DFT results

Experimentally, Bi4Ge3O12 (I-43d) has a highest zone-centre phonon of 816 cm⁻¹ (cubic eulytite, single crystal, 300 K, polarized Raman). At the r2SCANh level, BGO (Bi4Ge3O12) (I-43d) (remark: without LO-TO splitting) shows a maximum zone-center phonon frequency (no LO-TO splitting) of 833 1/cm.
According to r2SCAN meta-GGA, cesium ozonide (CsO3) (P21/c) has a calculated density of 3.67 g/cc, an energy relative to competing phases of 55 meV per atom and a cohesive energy (E_coh) of 2.95 eV/atom.
According to r2SCAN+rVV10, CaCd2Se3 (Imm2) has a ΔEf of -1.13 eV/atom.
According to r2SCAN meta-GGA, CaZnSiO4·H2O (Cc) has a ΔEf of -2.29 eV/atom.